Simulation summary

MoZr2Se3Te3 (P3m1) was studied in rev-vdW-DF2, where its calculated E_gap equals 0.00 eV.

CsRbBrI (P4/mmm) (uniaxial ε_[100] = -3%, ε_⊥ = 0) was studied in B3PW91, where its calculated E_gap equals 5.44 eV.

InBN2 (P3m1) (in the GaBN2 lattice) was studied in evGW0@r2SCAN, where its calculated E_gap equals 2.90 eV.

Within HSE06, Dy6Al2O (Fm-3m) is found to have a calculated E_gap of 0.00 eV.

Within HSE06@PBE, CsLuCdSe3 (Cmcm) (in the CsLuCdTe3 lattice) is found to have a calculated E_gap of 2.68 eV.

Within HSE12, PuGe (Pnma) is found to have a calculated E_gap of 0.00 eV.

Ag5Pt5Sn2 (Pmmm) was studied in MS-B86bl, where its calculated E_gap equals 0.00 eV.

BeCd6S7 (R3) was studied in GLLB-SC, where its calculated E_gap equals 2.72 eV.

Within rev-vdW-DF2, Ge2Sb2Se5 (P-3m1) (+0.5% uniaxial strain parallel to [1-100]) is found to have a calculated E_gap of 0.00 eV.

Within HSE06, orthorhombic Ti3Sn (shear strain of +2.25% between the [100] and [010] directions) is found to have a calculated E_gap of 0.00 eV.

Zr2TiPt4Si4 (Immm) (+2.4% uniaxial strain along [010]) was studied in LDA, where its calculated E_gap equals 0.00 eV.

Within HSE06, BaAuRhP2 (I-4m2) is found to have a calculated E_gap of 0.00 eV.

Within HSE06, ScNiC2 (Amm2) is found to have a calculated E_gap of 0.00 eV.

Within BEEF-vdW, La4Si2O (I4/mmm) is found to have a calculated E_gap of 0.00 eV.

MgHg2ZnTe4 (P-4m2) (uniaxial ε_[001] = +1%, ε_⊥ = 0) was studied in HSE06, where its calculated E_gap equals 1.08 eV.

Experiment gives GaTe0.5Se0.5 (alloy, monoclinic, C2/m) a band gap of 1.8 eV (nanostructure, photoluminescence). Within evGW0@r2SCAN, ordered GaTe0.5Se0.5 (P-3m1) is found to have a calculated E_gap of 1.63 eV.

Within PBEsol+DMFT, Fe5Al3 (Cmmm) is found to have a calculated E_gap of 0.00 eV.

Within PBEsol, SnGaCl5 (Immm) is found to have a calculated E_gap of 0.99 eV.

Within HSE03, BaGe4O9 (P321) (under biaxial strain of +1.6% in the (11-20) plane, other dimensions fixed) is found to have a calculated E_gap of 4.74 eV.

Within HSE06+D3(BJ), C10H12P2O8S2 (P-1) is found to have a calculated E_gap of 4.30 eV.

In experiments on unstrained Ru2Ge3 (high-temperature, P-4c2), the band gap is 0.34 eV (thermal gap). Ru2Ge3 (R-3c) (under biaxial strain of +1% in the (10-10) plane) was studied in LDA (remark: doubtful: the gap is so narrow that the bands may be crossed or inverted), where its calculated E_gap equals 0.11 eV.

ordered WSi1.5Ge0.5 (Amm2) was studied in r2SCAN, where its calculated E_gap equals 0.00 eV.

SnC (R3m) was studied in r2SCAN, where its calculated E_gap equals 1.02 eV.

Within HSE06, MnPd (P4/mmm) (under 6 GPa) (remark: not the ground state) is found to have a calculated E_gap of 0.00 eV.